DFT results

Within LAK, Mn2AlPt in P4/mmm (remark: not the ground state) is found to have an atomic volume of 15 Å³/atom.

Within hybrid DFT (HSE06), MgGa2O4 in Cmce is found to have an atomic volume of 11 Å³/atom.

Mg4ZrAg5 in P4/mmm ((110)-plane biaxial strain: +1%) was studied in SevenNet-0 (machine-learned potential), where its atomic volume equals 19 Å³/atom.

Within DFT (LDA), CsPb2F5 in I4/mmm is found to have an atomic volume of 18 Å³/atom.

MnPd4Cu3Ni in Fmm2 was studied in DFT (r2SCAN), where its atomic volume equals 13 Å³/atom.

ordered PbS0.4Se0.2Te0.4 in C2/m was studied in DFT-PBEsol, where its atomic volume equals 29 Å³/atom.

Within DFT (r2SCAN), chalcopyrite CuGaS2 in I-42d is found to have an atomic volume of 19 Å³/atom. Experiment gives it a volume of 18.72 Å³/atom (diffraction).

Within DFT (r2SCAN), Ti3NbC2N2 in R-3m (at a pressure of 3 GPa) is found to have an atomic volume of 10 Å³/atom.

Within PET-OMat-S (machine-learned potential), Au3PS4 in I-42m is found to have an atomic volume of 22 Å³/atom.

KOsBr6 in R-3m (at 1 GPa) was studied in DFT-PBEsol, where its atomic volume equals 32 Å³/atom.

Within r²SCAN+D3(BJ), ordered MoS0.5Se1.5 in P3m1 is found to have an atomic volume of 20 Å³/atom.

Sn5Cd2Se3Te4 in Imm2 was studied in DFT-PBEsol, where its atomic volume equals 28 Å³/atom.

Pb2Zn2SSe3 in Cm was studied in SCAN+rVV10, where its atomic volume equals 24 Å³/atom.

SrBi2O6 in P-31m (at a pressure of 5 GPa) was studied in PET-OMAD-S (machine-learned potential), where its atomic volume equals 15 Å³/atom. Experimentally, SrBi2O6 (P-31m) at ambient pressure has a volume of 15.77 Å³/atom (diffraction).

Zr6VSb2 in P-62m was studied in PET-OMat-S (machine-learned potential), where its atomic volume equals 22 Å³/atom.

Mn6Ga2C in Fm-3m was studied in DFT (r2SCAN) (remark: doubtful), where its atomic volume equals 12 Å³/atom.